RDP (RbH$_{2}$PO$_{4}$) (space group I-42d); PBE0; volume 13.3 A^3/atom [lab value: RbH2PO4 (Fdd2): volume 13.04 Å³/atom (diffraction)]
K$_{2}$Ce(PO$_{4}$)$_{2}$ (space group I4$_{1}$/amd); rVV10; volume 16.4 A^3/atom [lab value: volume 15.86 Å³/atom (diffraction)]
tetragonal SrMoO$_{4}$; rev-vdW-DF2; volume 14.7 A^3/atom [lab value: volume 14.59 Å³/atom (diffraction)]
thenardite (Na$_{2}$SO$_{4}$); PBE0; volume 12.8 A^3/atom [lab value: volume 12.67 Å³/atom (diffraction)]
RbCuZrSe$_{3}$ (space group Cmcm); DFT-PBEsol; volume 24.6 A^3/atom
La3Te4 (space group I-43d); DFT-PBEsol; volume 30.9 A^3/atom [lab value: volume 31.88 Å³/atom (diffraction)]
TiOBr (space group Pmmn); DFT-HSE06; volume 21.0 A^3/atom [lab value: volume 18.77 Å³/atom (diffraction)]
Y-124 (Ba$_{2}$YCu$_{4}$O$_{8}$); r²SCAN+D4; volume 13.3 A^3/atom [lab value: volume 13.42 Å³/atom (11 K, diffraction)]
CrCl$_{2}$ (space group Pnnm); revPBE+D3 (remark: D3 may have made this false); volume 20.8 A^3/atom [lab value: volume 22.88 Å³/atom (diffraction)]
omeiite (OsAs$_{2}$); optB86b-vdW; volume 17.1 A^3/atom [lab value: volume 16.66 Å³/atom (298 K, diffraction)]
tetragonal ZrAl$_{3}$; DFT-r2SCAN; volume 17.2 A^3/atom [lab value: volume 17.34 Å³/atom (diffraction)]
hexagonal close-packed Y; r²SCAN0; volume 34.0 A^3/atom [lab value: volume 33.01 Å³/atom (diffraction)]
NbSe$_{3}$ (space group P2$_{1}$/m); DFT-r2SCAN; volume 22.6 A^3/atom [lab value: volume 21.39 Å³/atom (diffraction)]
Ru2VGe (space group Fm-3m); vdW-DF2; volume 14.7 A^3/atom
sulvanite (Cu$_{3}$VS$_{4}$); PBE+D3; volume 18.7 A^3/atom [lab value: volume 19.59 Å³/atom (diffraction)]
Lu$_{5}$Ge$_{3}$ (space group P6$_{3}$/mcm); optB86b-vdW; volume 22.5 A^3/atom
brownmillerite-type Sr$_{2}$Co$_{2}$O$_{5}$ (space group Ima2); vdW-DF3-opt2; volume 12.8 A^3/atom [lab value: volume 13.36 Å³/atom (diffraction)]
Cd$_{12}$Ge$_{17}$B$_{8}$O$_{58}$ (space group P-4); SCAN; volume 11.1 A^3/atom [lab value: volume 11.02 Å³/atom (293 K, diffraction)]
rock-salt MnS; DFT (LDA); volume 13.8 A^3/atom [lab value: volume 17.82 Å³/atom (diffraction)]
Ru$_{3}$Sn$_{7}$ (space group Im-3m); BEEF-vdW; volume 21.6 A^3/atom [lab value: volume 20.46 Å³/atom (293 K, diffraction)]
rock-salt PrAs; vdW-DF3-opt2; volume 27.6 A^3/atom [lab value: volume 26.96 Å³/atom (diffraction)]
ErVO4 (space group I41/amd); HSE06+D3; volume 12.7 A^3/atom [lab value: volume 13.17 Å³/atom (diffraction)]
Zn$_{2}$Mo$_{3}$O$_{8}$ (space group P6$_{3}$mc); DFT-PBEsol; volume 10.9 A^3/atom [lab value: volume 11.00 Å³/atom (18 K, diffraction)]
cubic V$_{3}$Si; DFT-r2SCAN; volume 12.8 A^3/atom [lab value: volume 13.15 Å³/atom (diffraction)]